First-principles data

## scandium aluminum oxide ScAlO₃ (space group P2₁/m, no. 11)
optB88-vdW results
volume: 12.2 Å3/atom
lab value: ScAlO3 (Pnma): volume 9.30 Å³/atom (293 K, diffraction)